Computed values

DFT (r2SCAN) run on LiYSe2 (space group P4/mmm) finished: volume = 23.0 Å³/atom
hybrid DFT (HSE06) run on CdCu2O3 (space group Pmmn) finished: volume = 12.0 Å³/atom
SevenNet-l3i5 (machine-learned potential) run on K2HfTeO6 (space group Fm-3m) finished: longitudinal speed of sound in a polycrystal = 6.978 km/s, transverse speed of sound in a polycrystal = 4.174 km/s, elastic Debye temperature = 582.1 K
r2SCAN+D3(BJ) run on Sc2C (space group P-3m1) finished: formation energy = -0.60 eV/atom
EV93 run on Mg2IrCuN2 (space group Pmmm) finished: density of states within about 0.2 eV of the Fermi level = 0.279 states/eV per atom
DFT (PBEsol) run on SrPdO3 (space group P6322) finished: static dielectric constant = 11.0
hybrid DFT (HSE06) run on ScSbNi2O6 (space group R3), biaxial ε∥ = -1.5%, (11-20) plane (remark: not the ground state) finished: lattice constant a = 5.126 Å, lattice constant c = 13.82 Å, density = 5.939 g/cm³, mean distance to the nearest neighbour = 1.991 Å, shortest distance from Ni to its first shell of neighbours = 2.018 Å, longest distance from Ni to its first shell of neighbours = 2.143 Å; vs experiment: unstrained ScSbNi2O6 (R3): a = 5.163, c = 14.008 Å (powder, 20 K, synchrotron X-ray diffraction)
hybrid DFT (HSE06) run on CeTeCl (space group P4/nmm) finished: volume = 27.6 Å³/atom
DFT (r2SCAN) run on Rb2HfCl2I4 (space group C2/m), uniaxial [100] strain of +0.5% finished: lowest optical phonon at the zone centre (negative if imaginary) = 10.55 cm⁻¹
r2SCAN+D3(BJ) run on Sn2SiGeSe8 (space group P-1) finished: calculated band gap = 0.33 eV
DFT (PBEsol) run on MgZnCd5Te7 (space group Cm), at 2 GPa finished: lowest optical phonon at the zone centre (negative if imaginary) = 21.46 cm⁻¹
MACE-MPA-0 (machine-learned potential) run on MgScCu (space group P-62m) finished: elastic constant C44 = 43.39 GPa, Poisson's ratio (Hill average) = 0.337, longitudinal speed of sound in a polycrystal = 4.934 km/s, transverse speed of sound in a polycrystal = 2.444 km/s, elastic Debye temperature = 306.7 K